- FeCl2 (space group C2/m), +0.5% uniaxial strain along [010]: rev-vdW-DF2 (remark: not the ground state) longest Cl–neighbour distance in the first coordination sphere 2.458 Å
- YIn4N5 (space group Immm): MACE-MPA-0+D3(BJ) (machine-learned potential) isotropic shear modulus μ (Hill approximation) 91.90 GPa, aggregate Young's modulus Y (VRH) 233.9 GPa
- SrPbTi2O6 (space group I-42m): PBE+U (remark: doubtful) CBM effective mass 0.72 m_0
- tetragonal potassium hexabromostannate (space group P4/mnc), uniaxial [100] strain of +2%: HSE06@PBE calculated Eg (direct) 2.556 eV
- TiCo2Cu (space group P3m1): EAM (force field) lowest zone-center optical phonon frequency (negative if imaginary) 81.51 cm-1
- YIn3Ga2N6 (space group P3m1): MACE-MPA-0 (machine-learned potential) formation energy -0.09 eV atom⁻¹
- LaCuHf2O6 (space group P4/mmm), in the LaCuTi2O6 lattice: GGA-PBE calculated band gap 1.03 eV
- MnFe2Si (space group R-3m), ε_biax = +1.5% in the (11-20) plane, all other strains zero: GGA-PBE (remark: doubtful) magnetic moment per atom 0.00 μB per atom; vs lab value: unstrained MnFe2Si (Fm-3m): saturation moment per atom 0.55 μB (polycrystal, 3 K, vibrating sample magnetometry)